r2SCAN+rVV10 run on Sc2MoO6 [P321], (10-10) surface finished: semilocal ionisation energy = 8.41 eV, semilocal electron affinity = 5.73 eV
DFT (r2SCAN) run on Nb6RhAu [Pm-3] finished: shear modulus = 86 GPa, Young's modulus = 225 GPa
DFT (r2SCAN) run on (001) Hf4C2O surface [C2/m] finished: surface energy = 1.73 J/m2
r2SCAN+rVV10 run on Sr2Bi2S5 [P-3m1], (0001) surface finished: surface energy = 0.14 J/m2
DFT (r2SCAN) run on ordered Hg0.5Cd0.5Te [R3m] finished: net moment = 0.00 μB/atom
DFT (r2SCAN) run on TiV2N [I4/mmm] finished: theoretical band gap = 0.00 eV
r2SCAN+rVV10 run on Ba6YO7 [R-3] finished: shear modulus = 42 GPa, Young's modulus = 108 GPa
DFT (r2SCAN) run on Co16CuSi15 [Fm-3m] finished: shear modulus = 87 GPa, Young's modulus = 232 GPa
hybrid DFT (HSE06) run on Mn2VO5 [C2/c] finished: theoretical least direct gap = 1.77 eV
r2SCAN+rVV10 run on spinel ZnGa2O4 [Fd-3m] finished: shear modulus = 87 GPa, Young's modulus = 229 GPa; vs observed: Young's modulus 227 GPa (polycrystal)
DFT (r2SCAN) run on (110) ordered RbNa2SbTe0.125Se3.875 surface [Cm] finished: surface energy = 0.25 J/m2
DFT (r2SCAN) run on (110) Ru3Al2Ge surface [Cmmm] finished: work function = 4.74 eV
DFT (r2SCAN) run on ZrFe6Ge6 [P6/mmm] finished: energy of the cheapest swap of two unlike atoms = 2.65 eV
DFT (r2SCAN) run on Ag11CrV12F72 [C2/m] (remark: the magnetic order is undecided) finished: net moment = 0.05 μB/atom
DFT (r2SCAN) run on Ca26Hg(O2)27 [I4/mmm] finished: density = 3.59 g/cm³, energy above competing phases = 112 meV/atom, cohesive energy = 4.55 eV/atom
DFT (r2SCAN) run on (0001) TlLuS2 surface [R-3m] (remark: may be polar) finished: surface energy = 0.81 J/m2